First-principles data

According to DFT (PBE), Nb2TiC3 (niobium titanium carbide) (Immm) has a density of states within about 0.2 eV of the Fermi level of 0.332 states/eV per atom. According to DFT (r2SCAN), the polar orthorhombic ZrO2(100) surface (10.6 Å slab) (remark: doubtful: the cells may differ in a second way, such as a distortion that only some of them made, so their differences needn't come from the stated change) has an ionization potential of 7.4 eV. According to optB88-vdW, Ge replacing Pd in Au-Pd-Sn compound AuPdSn2 (P-3m1) (1-in-9 replacement) has a density of states within about 0.4 eV of the Fermi level of 0.417 states/eV per atom. According to WC, Nb6C5N (P-31m) has a density of states within about 0.4 eV of the Fermi level of 0.422 states/eV per atom. According to DFT (PBE), the (110) surface of AlScGaN3 (aluminum scandium gallium nitride) (I4mm) (6.5 Å slab) (remark: doubtful: it includes the strain energy of another functional's geometry) has a surface energy of 0.8 J/m2. Measurements on Mn3Ge (P63/mmc) find an ordered moment of 2.2 μB (for Mn, give or take 0.1, at 10 K, by polarised neutron diffraction, on a single crystal). According to DFT (PBEsol), Mn3Ge (manganese germanide) (Pm-3m) has a density of states within about 0.4 eV of the Fermi level of 1.089 states/eV per atom, a spin polarisation near the Fermi level of 47.61 % and a largest spin moment on one atom of 1.677 μB. Experiment gives SnSe (Pnma) a work function of 3.9 eV. At the hybrid DFT (HSE06) level, the NaCl-type SnSe(110) surface (6.3 Å slab) (remark: doubtful) shows a work function of 4.3 eV. At the DFT (PBE) level, a neutral O vacancy (site 1 of 4) in YNbO4 (P21) (24-atom cell, from the pure elements) (remark: doubtful: it includes the strain energy of another functional's geometry) shows a formation energy of 5.2 eV. Experimentally, SnS2 (P63mc) has a band gap of 2.22 eV (4-layer polytype, optical absorption). At the HSEsol level, 4H-SnS2 shows a calculated widest gap near the Fermi level of 1.828 eV and a calculated gap between filled and empty levels of 1.828 eV. At the DFT (PBEsol) level, Hf replacing Ta (site 2 of 2) in ordered Ta0.8Nb0.2C (R-3m) (x_Hf = 25%) shows a density of states within about 0.4 eV of the Fermi level of 0.284 states/eV per atom. According to DFT (PBE), the (110) surface of GaNbO4 (gallium niobium oxide) (C2/m) (10.8 Å slab) has an ionization potential of 7.2 eV. At the r²SCAN+rVV10 level, As substituting for S (3-fold site) in Sb2S3 (C2/m) (1 in 18) (remark: doubtful: it includes the strain energy of another functional's geometry) shows a substitution energy of 1.4 eV.